Simulation summary

| Compound | Symmetry | Case | Functional | Remark | Result | experimental value |
|---|---|---|---|---|---|---|
| In5GaSe6 | - | 2D form, +1.5% in-plane biaxial strain | PBE0@PBE | - | EA 4.05 eV | - |
| Sr2CoTeO6 | I4/m | - | PBEsol | - | mass per unit volume 6.138 g/cm3; mean nearest-neighbour (NN) spacing 2.087 Å; lattice parameter a 5.554 Å; lattice parameter c 8.029 Å; average distance from the Co site to its 6 nearest neighbors 2.045 Å | - |
| CaLi2 | #139 | - | PET-OMat-S (machine-learned potential) | - | cell volume per atom 27.2 A^3/atom | CaLi2 (Fd-3m): volume = 28.94 Å³/atom (diffraction) |
| Gd2Ga3Ge4 | Cmce | - | PBE+U | - | largest local magnetic moment (spin contribution) 6.930 Bohr magnetons | - |
| Ga3Al2N2As3 | #160 | - | PBE | - | cell volume per atom 18.0 A^3/atom | - |
| Co4GeSi3 | R3 | -1% biaxial strain in the (0001) plane | r²SCAN | - | E_strained − E_unstrained 2.977 meV/atom; avg. in-plane stress (+ = tension) -4.376 GPa | - |
| InB2N2P | Cm | - | rVV10 | - | cell volume per atom 14.8 A^3/atom | - |
| CoTe2 (cobalt ditelluride) | - | 2D form, -1% in-plane biaxial strain | AM05 | - | E_vac − EF 4.67 eV | - |
| ordered Zr0.5Ti0.5Te2 | - | 2D form, +1.2% in-plane biaxial strain | PBEsol | - | calculated band-gap energy 0.00 eV | - |
| α-BiB3O6 | C2 | +2.25% biaxial strain in the (100) plane | mBJ | doubtful | directionally averaged hole effective mass (harmonic mean) 1.520 m0 | - |
| YScAlN3 | Amm2 | at 8 GPa | r²SCAN | - | largest Al–ligand distance in the first coordination shell 2.256 Å; relative change in volume ΔV/V0 -4.556 % | - |
| BeZnSeTe | #156 | ε_biax = +3% in the (0001) plane, all other strains zero | GLLB-SC | - | directionally averaged hole effective mass (harmonic mean) 0.327 m0 | - |
| Cr2HF | #115 | external pressure of 6 GPa | PBEsol | not the ground state | cell volume per atom 9.1 A^3/atom | - |
| PtInSn | #216 | [001] axis strained uniaxially by +3.6% | revPBE | - | mean density of states in a window of roughly ±0.2 eV centred on EF 0.317 states/eV per atom; ⟨vF⟩ 10.26 10⁵ m/s | - |
| elemental gallium-I | - | -3% biaxial strain parallel to (001) | PBEsol | - | min. optical phonon freq. at Γ (imag. as negative) 87.38 cm-1 | - |
| CaMg2Al2 | Cm | - | PBEsol | - | cell volume per atom 24.0 A^3/atom | - |